{"formula": "TiNbRu2", "sg": "Fm-3m", "case": "(110) surface, 6.6 Å film", "xc": "r2SCAN", "mean distance to the nearest neighbour [Å]": 2.634, "distance between the film's outermost nuclei [Å]": 4.525, "shortest distance between two atoms [Å]": 2.562}
{"formula": "ordered InP0.5Sb0.5", "sg": "R3m, No. 160", "case": "S_P, 1 of 7 replaced", "xc": "PBE", "lattice constant a [Å]": 4.489, "lattice constant c [Å]": 21.80, "mean distance from the doped site to its 4 nearest neighbours [Å]": 2.757, "change in volume per atom [%]": 1.277}
{"formula": "B2 AlRu", "case": "Mn_Ru, 1 of 16 replaced", "xc": "PBE", "remark": "doubtful", "substitution energy [eV]": 0.25}
{"formula": "In2GaSbAs2", "sg": "P3m1", "case": "neutral As-on-Sb antisite, 24-atom cell", "xc": "PBE", "mean outward shift of the defect site's first shell of neighbours [Å]": -0.117, "largest shift of a host atom [Å]": 0.139}
{"formula": "Hg2Al3InSe8", "sg": "C2, No. 5", "case": "neutral Va_Se (site 1 of 4), supercell size: 28 atoms", "xc": "PBEsol", "mean outward shift of the defect site's first shell of neighbours [Å]": -0.275, "largest shift of a host atom [Å]": 1.488}
{"formula": "CuAu-ordered GaP0.5As0.5", "sg": "P-4m2, No. 115", "xc": "PBE", "computed band gap [eV]": 0.81, "measured": "GaP0.5As0.5 (alloy, F-43m): band gap 2.0 eV (300 K)"}
{"formula": "In4NPAs2", "sg": "R3m", "case": "(11-20) surface, 8.1 Å film", "xc": "r2SCAN", "computed smallest direct gap [eV]": 0.917}
{"formula": "Ru2Al3(001) slab", "sg": "I4/mmm, No. 139", "case": "thickness t = 14.3 Å", "xc": "PET-MAD-S 1.6 (machine-learned potential)", "surface energy [J/m2]": 1.46}